First-principles data

Task: estimate the TASK result for stannite Cu2HgSiTe4 [I-42m, #121] (+1.6% uniaxial strain along [100]).
Answer: calculated E_g 0.42 eV

Q: What does DFT-PBEsol give for Bi3O4I [P4/mmm]?
A: The calculated E_g is 1.12 eV.

Q: What does DFT-HSE06 give for LaGe2Al2 [I4/mmm, #139]?
A: The calculated E_g is 0.00 eV.
Measurements on LaGe2Al2 (P-3m1) find a band gap of 0 eV (a metal, no gap).

Task: estimate the DFT-PBEsol result for Al3PAsSb [Cm, #8] (+4.5% shear strain between [010] and [001]).
Answer: calculated E_g 0.46 eV

Task: estimate the DFT-PBEsol result for Sr2Cr3As2O2 [I-4m2, #119].
Answer: calculated E_g 0.00 eV

Q: What does r²SCAN+D3(BJ) give for Rb2Zn2OSe2 [C2/m] (+2% uniaxial strain along [100])?
A: The calculated E_g is 2.48 eV.

Q: What does HSE06+D3(BJ) give for WNbS2Se2 [P-6m2, #187]?
A: The calculated E_g is 0.00 eV.

Task: estimate the v2-sregTM result for kotulskite (palladium monotelluride) [P6_3/mmc, #194] (-2.25% uniaxial strain along [0001], other dimensions held).
Answer: calculated E_g 0.00 eV
As measured, unstrained PdTe (P63/mmc) has a band gap of 0 eV (a metal, no gap).

Task: estimate the DFT-HSE06 result for ordered In0.5Ga0.5Sn [P4/mmm, #123].
Answer: calculated E_g 0.00 eV

Task: estimate the DFT-HSE06 result for wurtzite BeO [P63mc] (-2.25% uniaxial strain along [0001], other dimensions held).
Answer: calculated E_g 9.70 eV
As measured, unstrained BeO (P63mc) has a band gap of 10.6 eV.

Task: estimate the vdW-DF3-opt1 result for the zirconium molybdenum nitride ZrMo2N3 [P4/mmm, #123].
Answer: calculated E_g 0.00 eV

Task: estimate the HISS+SOC result for indium antimony telluride [Immm, #71] (at 2 GPa).
Answer: calculated E_g 0.00 eV

Task: estimate the DFT-HSE06 result for ordered Si0.5Ge0.5 [P3m1, #156] (+4.5% biaxial strain in the (0001) plane, other dimensions held).
Answer: calculated E_g 0.47 eV
When Si0.5Ge0.5 (alloy, amorphous) is measured, the optical gap is 1.43 eV (film, hydrogenated a-Si,Ge:H, about 50 at.% Ge, magnetron sputtered, Tauc plot).

Task: estimate the DFT-HSE06 result for ordered Zn0.5Cd0.5O [P4/mmm, #123].
Answer: calculated E_g 0.91 eV

Task: estimate the PBEsol+DMFT result for Rh3Ir intermetallic [Pm-3m, #221].
Answer: calculated E_g 0.00 eV

Task: estimate the DFT-HSE06 result for ordered Ca2NCl0.5I0.5 [P-6m2, #187] (-1% uniaxial strain along [11-20]).
Answer: calculated E_g 3.40 eV

Q: What does DFT-r2SCAN give for NaBaP [P-62m]?
A: The calculated E_g is 1.21 eV.

Q: What does DFT-r2SCAN give for Pb3Ge2Se2Te3 [Imm2, #44] (on the lattice of Pb3Sn2Se2Te3)?
A: The calculated E_g is 0.70 eV.

Task: estimate the DD-r²SCANH result for gallium(III) nitride (+1% biaxial strain in the (11-20) plane).
Answer: calculated E_g 3.50 eV
As measured, unstrained GaN (hexagonal, P63mc) has a band gap of 3.4 eV.

Task: estimate the HSE06+D3(BJ) result for In2Ga2SSe3 [Pm] (-3% biaxial strain in the (001) plane).
Answer: calculated E_g 1.91 eV

Q: What does DFT-PBEsol give for InGe2Sb [I-42d]?
A: The calculated E_g is 0.00 eV.

Q: What does HISS give for VCr3Se5S [P1, #1]?
A: The calculated E_g is 0.84 eV.

Task: estimate the optB88-vdW result for ordered TiTa2.5Nb0.5 [I4/mmm, #139].
Answer: calculated E_g 0.00 eV

Task: estimate the DFT-HSE06 result for BaB2PbO6 [R-3, #148].
Answer: calculated E_g 3.70 eV

Task: estimate the B1WC result for Rb3NbSeTe3 [R3m, #160].
Answer: calculated E_g 2.07 eV

Task: estimate the DFT-r2SCAN result for Ca3SeSi3 [Cmmm, #65].
Answer: calculated E_g 0.00 eV

Q: What does PBE0-1/3 give for PbSnSeTe [C2/m, #12]?
A: The calculated E_g is 1.25 eV.

Task: estimate the DFT-HSE06 result for ordered Pb2Ge1.5Si1.5 [Imm2, #44] (on the lattice of Sn4Ge3Si3).
Answer: calculated E_g 0.00 eV

Q: What does DFT-HSE06 give for TaMoCuPt intermetallic [Pmmm, #47] (on the lattice of TaMoIrPt)?
A: The calculated E_g is 0.00 eV.

Task: estimate the DFT (LDA) result for the potassium thallium indium chloride KTlIn2Cl4 [P2/m, #10].
Answer: calculated E_g 1.85 eV

Q: What does HSEsol give for MgCdZnO3 [P-3m1] (-3% uniaxial strain along [0001], other dimensions held)?
A: The calculated E_g is 2.75 eV.

Q: What does DFT-HSE06 give for ordered In0.5Al0.5 [Pmmn, #59]?
A: The calculated E_g is 0.00 eV.